{"compound": "rhombohedral Cu4SnSb10", "space_group": "#160", "method": "PET-OMat-S (machine-learned potential)", "remark": "without LO-TO splitting", "highest Γ-point phonon frequency [cm-1]": 205}
{"compound": "tetragonal InBN2", "space_group": "#115", "system": "external pressure of 4.5 GPa", "method": "GW (G₀W₀@PBEsol)", "calculated E_g [eV]": 1.66}
{"compound": "trigonal Co2ZnGe2", "space_group": "#164", "method": "HSEsol", "lowest zone-center optical phonon frequency (negative if imaginary) [cm-1]": 146.2}
{"compound": "rhombohedral ordered Cd0.2Hg0.4Zn0.4S", "space_group": "#160", "system": "constrained to the MgHg2Zn2S5 lattice", "method": "DSH", "calculated E_g [eV]": 1.90}
{"compound": "tetragonal MgHf2Rh", "space_group": "#99", "system": "external pressure of 6 GPa", "method": "CHGNet 0.3.0 (machine-learned potential)", "remark": "without LO-TO splitting", "highest Γ-point phonon frequency [cm-1]": 257}
{"compound": "Ca2Ga4Se3S5", "space_group": "Pm", "method": "r2SCAN", "static dielectric constant ε_0": 11.4}
{"compound": "monoclinic In4AlGaP2As4", "space_group": "#8", "system": "under biaxial strain of -0.75% in the (001) plane", "method": "r2SCAN", "strain energy [meV per atom]": 1.309, "avg. in-plane stress (+ = tension) [GPa]": -1.103}
{"compound": "tetragonal Ca5Mg", "space_group": "#123", "method": "OFR2", "volume [A^3/atom]": 37.7}
{"compound": "monoclinic GaGeTe (gallium germanium telluride)", "space_group": "#12", "system": "uniaxially strained by +2.25% along [100]", "method": "LDA", "remark": "doubtful: differences from other cells or methods may come from unequal k-meshes, smearings or other settings; without LO-TO splitting", "highest Γ-point phonon frequency [cm-1]": 294, "measured": "unstrained GaGeTe (alpha, trigonal layered, R-3m): highest zone-centre phonon = 296 cm⁻¹ (300 K, Raman scattering)"}
{"compound": "trigonal Zr3S5Te", "space_group": "#156", "method": "r²SCAN+rVV10", "calculated E_g [eV]": 0.00}
{"compound": "cubic Rb2LiRhF6", "space_group": "#225", "method": "r2SCAN", "remark": "without LO-TO splitting", "highest Γ-point phonon frequency [cm-1]": 524}
{"compound": "K2AgYI6", "space_group": "R3", "method": "evGW0@PBEsol", "calculated E_g [eV]": 4.44}
{"compound": "tetragonal Co5NiAl2", "space_group": "#139", "method": "PBEsol", "net spin moment [Bohr magnetons per atom]": 0.82}
{"compound": "NbWV4", "space_group": "F-43m", "method": "r2SCAN", "calculated E_g [eV]": 0.00}
{"compound": "HgTe", "space_group": "F-43m", "system": "+1% uniaxial strain along [111]", "method": "PET-OMAD-S+D3(BJ) (machine-learned potential)", "strain energy [meV per atom]": 0.488, "uniaxial stress (+ tensile, − compressive) [GPa]": 0.467}
{"compound": "BaMg2Zn2", "space_group": "Cmmm", "method": "PET-OMat-S (machine-learned potential)", "bulk elastic modulus [GPa]": 25}
{"compound": "tetragonal AgZr2Al", "space_group": "#123", "method": "BEEF-vdW", "Debye temperature Θ_D from the average sound velocity [K]": 317.4}
{"compound": "TiTaNbRu3", "space_group": "P3m1", "method": "optB86b-vdW", "volume [A^3/atom]": 15.3}
{"compound": "monoclinic Mg2Cd2Hg2TeS5", "space_group": "#5", "system": "uniaxially strained by -3% along [010]", "method": "MACE-MPA-0 (machine-learned potential)", "strain energy [meV per atom]": 1.491, "uniaxial stress (+ tensile, − compressive) [GPa]": -0.559}
{"compound": "hexagonal Ta4C2PS", "space_group": "#187", "method": "r²SCAN+SOC", "volume [A^3/atom]": 13.6}
{"compound": "hexagonal ScInS2", "space_group": "#194", "system": "under biaxial strain of -1.5% in the (0001) plane", "method": "PET-OMAD-S (machine-learned potential)", "lowest zone-center optical phonon frequency (negative if imaginary) [cm-1]": 39.20}
{"compound": "cubic Ca4Au4BiSb3", "space_group": "#215", "system": "constrained to the Sr4Au4BiSb3 lattice", "method": "HSE06", "DOS within ~0.4 eV of E_F [states/eV per atom]": 0.058}
{"compound": "BaMgO2", "space_group": "P4/nmm", "method": "r2SCAN", "remark": "doubtful", "directionally averaged hole effective mass (harmonic mean) [m_e]": 1.535}
{"compound": "cubic Ba2AlTaO6 (barium aluminum tantalate)", "space_group": "#225", "method": "r2SCAN", "volume [A^3/atom]": 12.7}